Calculated properties

Calculations on LiMgPdH6 (F-43m) with PBE yield a volume per atom of 8 Å³/atom.

Calculations on TiNi2Rh (P4/mmm) with r²SCAN yield a volume per atom of 12 Å³/atom.

Calculations on SiYZn (P63/mmc) with r²SCAN yield a total magnetic moment per atom of 0.0 μ_B/atom.

Calculations on NaSe2Tl (I4/mcm) with r2SCAN+rVV10 yield a D_calc of 6.26 g cm⁻³ and a cohesion energy of 2.89 eV per atom.

With r2SCAN+rVV10, we obtain for CaO6PbTe (P42nm) a B0 of 138 GPa.

Calculations on Hg3Tm (P63/mmc) with r²SCAN yield a Tm-d PDOS at the Fermi energy of 1.04 per eV per Tm atom.

With r²SCAN, we obtain for CeRu2Si2 (I4/mmm) a largest atomic magnetic moment of 0.83 Bohr magnetons, a magnetisation μ0M of 0.13 T, a Fermi-level spin polarization magnitude of 34 % and an energy advantage of parallel spin alignment over the best alternative arrangement of 16 meV per magnetic atom.

With r²SCAN, we obtain for LaNi9Si4 (I4/mcm) a volume per atom of 12 Å³/atom. In the lab, LaNi9Si4 (I4/mcm) shows a volume of 12.71 Å³/atom (diffraction).

With r²SCAN, we obtain for Sc2O2S (scandium oxysulphide) (P63/mmc) a volume per atom of 14 Å³/atom. Experimentally, Sc2O2S (P63/mmc) has a volume of 13.43 Å³/atom (diffraction).

With r²SCAN, we obtain for Al9Fe2Sr (P6/mmm) a largest atomic magnetic moment of 1.11 Bohr magnetons, a magnetisation μ0M of 0.00 T, a Fermi-level spin polarization magnitude of 0.0 % and an energy advantage of parallel spin alignment over the best alternative arrangement of -37 meV per magnetic atom.

Calculations on Na2PtH4 (P4/mmm) with r2SCANh yield a total magnetic moment per atom of 0.0 μ_B/atom.

With r²SCAN, we obtain for CaSiF6 (calcium silicofluoride) (R-3) a D_calc of 2.80 g cm⁻³, an energy relative to the most stable decomposition products of -65 meV per atom and a cohesion energy of 5.27 eV per atom. Measurements on CaSiF6 (tetragonal) find a density of 2.662 g/cm³.

Calculations on BrIrS (Pmmn) with HSE06 yield a calculated direct band gap of 1.14 eV.

With r²SCAN, we obtain for K2Li4O6U (P-3m1) a D_calc of 4.14 g cm⁻³, an energy relative to the most stable decomposition products of 155 meV per atom and a cohesion energy of 4.66 eV per atom.

With PBE, we obtain for Cl8Mn3Na2 (R-3m) a formation energy per atom of -1.3 eV per atom.

With HSE06, we obtain for BiTe3Y (R-3m) a calculated direct band gap of 1.40 eV.

Calculations on Fe2GaPt (F-43m) with r²SCAN yield a volume per atom of 13 Å³/atom.

Calculations on Fe2O5V (C2/m) with r2SCAN+rVV10 yield a total magnetic moment per atom of 0.1 μ_B/atom.

With r2SCAN+rVV10, we obtain for Cl3Cr2O3Sc (P21/m) an elastic shear modulus of 31 GPa and an E of 75 GPa.

With r²SCAN, we obtain for Ru2VSb (Fm-3m) a B0 of 218 GPa.

With r2SCAN+U, we obtain for FeH2MnO4 (Fdd2) a maximum altermagnetic splitting ΔE_max of 0.48 eV, an average altermagnetic spin splitting of 0.130 eV and an altermagnetic (AM) stabilisation energy ΔE = min(E_non-AM) − min(EAM) of 2.8 meV per magnetic atom.

Calculations on Ba2BiH (P4/nmm) with a fit to the RPA's screening (on r2SCAN's bands) yield a screening parameter μ of 1.13 Å⁻¹.

With HSE06, we obtain for CsCu3O2 (P-3m1) a calculated band-gap energy of 2.8 eV.

With r²SCAN, we obtain for H2Hf3Ni3Zn3 (P-62m) a D_calc of 10.83 g cm⁻³, a cohesion energy of 4.26 eV per atom and a density of states at the Fermi level of 0.66 per eV per atom.